We ran DFT (r2SCAN) on NaNi2O4 (I41/amd) and found that its volume is 10 Å³/atom.
When OsAsTe (F-43m) is calculated with DFT (r2SCAN), the volume is 22 Å³/atom.
We ran r2SCAN+U on tetragonal rubidium potassium iron fluoride Rb2KFeF5 (P-42_1m) and found that its volume is 18 Å³/atom.
When orthorhombic sodium copper vanadium oxide NaCuV2O6 (I222) is calculated with DFT-PBEsol, the volume is 10 Å³/atom.
We ran r2SCAN+rVV10 on Y8P3I8 (P-3m1) and found that its volume is 32 Å³/atom.
When monoclinic cesium iron oxide Cs2FeO3 (C2/c) is calculated with r2SCAN+U, the volume is 19 Å³/atom.
We ran r2SCAN+D3 on hexagonal bismuth tellurium iodide (P6_3mc) and found that its volume is 39 Å³/atom.
We ran DFT (r2SCAN) on orthorhombic palladium tin fluoride PdSnF8 (Imm2) and found that its volume is 13 Å³/atom.
When hexagonal europium copper silicide EuCuSi (P6_3/mmc) is calculated with DFT (r2SCAN), the volume is 21 Å³/atom.
We ran LAK on Sr2MgP2 (Ibam) and found that its volume is 27 Å³/atom.
When cubic scandium osmium germanide ScOs2Ge (Fm-3m) is calculated with DFT (r2SCAN), the volume is 15 Å³/atom.
We ran r2SCAN+rVV10 on orthorhombic PdSeS (Pca2_1) and found that its volume is 21 Å³/atom.
We ran r2SCAN+D4 on SCl4 (C2/m) and found that its volume is 29 Å³/atom.
We ran DFT (r2SCAN) on orthorhombic cesium lutetium fluoride CsLuF4 (Cmme) and found that its volume is 17 Å³/atom.
We ran DFT (r2SCAN) on orthorhombic thallium(I) orthovanadate (Pmc2_1) (nonmagnetic calculation) and found that its volume is 20 Å³/atom.
We ran DFT-PBE on monoclinic NaVO2F2 (P2_1) and found that its volume is 14 Å³/atom. In the lab, it shows a volume of 12.96 Å³/atom (diffraction).
When tetragonal manganous iodide (I-42d) is calculated with r2SCAN+U+rVV10, the volume is 39 Å³/atom.
When cubic praseodymium monophosphide (Fm-3m) is calculated with DFT-PBE, the volume is 26 Å³/atom. Measurements on it find a volume of 25.15 Å³/atom (diffraction).
When LaIr2Sb2 (P4/nmm) is calculated with DFT (r2SCAN), the volume is 22 Å³/atom.
We ran DFT (r2SCAN) on trigonal lithium beryllium niobium oxide LiBeNbO3 (P3m1) (nonmagnetic calculation) and found that its volume is 9 Å³/atom.
When orthorhombic lithium beryllium oxide Li4BeO3 (C222_1) is calculated with DFT-PBE, the volume is 8 Å³/atom.
We ran r2SCAN+rVV10 on tetragonal SnSi3S8 (I-4) and found that its volume is 24 Å³/atom.
When rhombohedral Al2GeAs2Te (R3m) is calculated with DFT (r2SCAN), the volume is 25 Å³/atom.
We ran DFT-PBE on rhombohedral niobium molybdenum carbide NbMoC2 (R-3m) and found that its volume is 11 Å³/atom.
When monoclinic nickel telluride Ni3Te2 (P2_1/m) is calculated with DFT-PBE, the volume is 18 Å³/atom. In the lab, it shows a volume of 17.41 Å³/atom (diffraction).
We ran DFT (r2SCAN) on trigonal lithium niobium oxide Li3Nb6O11 (P-3m1) and found that its volume is 12 Å³/atom.
When B2 GdMg (Pm-3m) is calculated with DFT-PBE, the volume is 28 Å³/atom. Measurements on it find a volume of 27.96 Å³/atom (diffraction).
When tetragonal lithium indium iodide LiInI2 (I4/mcm) is calculated with r2SCAN+rVV10, the volume is 32 Å³/atom.
We ran r2SCANh on cubic cadmium monosulfide (F-43m) and found that its volume is 25 Å³/atom. Experimentally, it has a volume of 24.81 Å³/atom (diffraction).
When monoclinic iron rhodium hydride Fe7RhH (Cm) is calculated with DFT (r2SCAN), the volume is 11 Å³/atom.
When orthorhombic lithium copper sulfide LiCuS (Cmme) is calculated with r2SCANh, the volume is 17 Å³/atom.
We ran DFT (r2SCAN) on monoclinic GaGe2O5 (C2) and found that its volume is 17 Å³/atom.